tetragonal Ni2Zn2SbAs (P4mm, #99) (-1.5% axial strain in the [001] direction) was studied in DFT-PBEsol, where its unit cell dimension a equals 3.587 angstrom, its cell parameter along the c axis equals 6.766 angstrom, its density equals 8.485 g/cm³, its average nearest-neighbor distance equals 2.514 angstrom, its distance from arsenic to the closest atom in its first coordination shell equals 2.523 angstrom and its maximum distance from As to its first-shell neighbors equals 2.610 angstrom. orthorhombic HfZr3S8 (Pmm2, #25) was studied in revPBE, where its hole conductivity effective mass (directional harmonic mean) equals 0.406 mₑ. Within DFT-r2SCAN, tetragonal MoWO6 (P4/mmm, #123) (+0.5% (001) biaxial strain) (remark: without LO-TO splitting) is found to have a highest-frequency Γ mode without LO–TO splitting of 986 cm⁻¹. Within PET-OMAD-S (machine-learned potential), Y2ScGaAlN5 (Cm) (-0.75% uniaxial strain along [100]) is found to have a cell volume per atom of 11.6 Å³/atom. Cs2PbSnBr6 (Fm-3m) (+1.6% uniaxial strain along [001]) was studied in DFT-PBEsol, where its cell volume per atom equals 39.8 Å³/atom. Within rev-vdW-DF2, WMoS4 (P-6m2) is found to have a density of 6.306 g/cm³, an average nearest-neighbor distance of 2.413 angstrom, a unit cell dimension a of 3.168 angstrom, a cell parameter along the c axis of 12.36 angstrom and an average distance from the Mo site to its 6 nearest neighbors of 2.410 angstrom. Within DFT-PBE, AgCuHgI4 (P222) (+0.8% biaxial strain in the (100) plane) is found to have a maximum distance from Cu to its first-shell neighbors of 2.636 angstrom and a strain perpendicular to the (100) plane of -0.957 %. Within SevenNet-l3i5 (machine-learned potential), rhombohedral BaTiO3 (R3m, #160) (-2.4% axial strain in the [1-100] direction) is found to have a strain energy of 2.890 meV atom⁻¹ and a σ (uniaxial, tension positive) of -3.784 GPa. Within CHGNet 0.3.0 (machine-learned potential), rhombohedral Mg2CdHg3O6 (R3, #146) (-1% (0001) biaxial strain) is found to have a strain energy of 0.728 meV atom⁻¹ and an average in-plane stress (σ_xx + σ_yy)/2 (tensile > 0) of -0.673 GPa. Within DFT-PBEsol, orthorhombic Pb4SSe3 (Pmmm, #47) is found to have a G_H of 30.73 GPa and a Young's modulus (Voigt–Reuss–Hill average) of 77.75 GPa. Within DFT-r2SCAN, trigonal ZnHgSeTe (P3m1, #156) is found to have a cell volume per atom of 29.0 Å³/atom. Within DFT-PBEsol, CoNi2Cu2 (R3m) (-1.5% biaxial strain in the (0001) plane) is found to have a strain perpendicular to the (0001) plane of 0.953 %. Within DFT-PBEsol, tetragonal Mn3Ru3In2C2 (P-4m2, #115) is found to have a N(E) within ~0.2 eV of E_F of 0.670 states/eV per atom, a spin polarisation near the Fermi level of -26.62 % and a largest local spin magnetic moment μ_spin of 1.921 μB. Within AM05, hexagonal Mn2P (P-62m, #189) (in the ferromagnetic phase) is found to have a cell volume per atom of 11.1 Å³/atom. As measured, Mn2P (P-62m) has a volume of 12.26 Å³/atom (diffraction). Sr2HfTiO6 (P4/m) (-1% uniaxial strain along [001]) was studied in DFT-PBEsol, where its cell volume per atom equals 12.6 Å³/atom. hexagonal WMoS3Te (P-6m2, #187) was studied in PBE+D3(BJ), where its ΔE_f equals -0.74 eV/atom.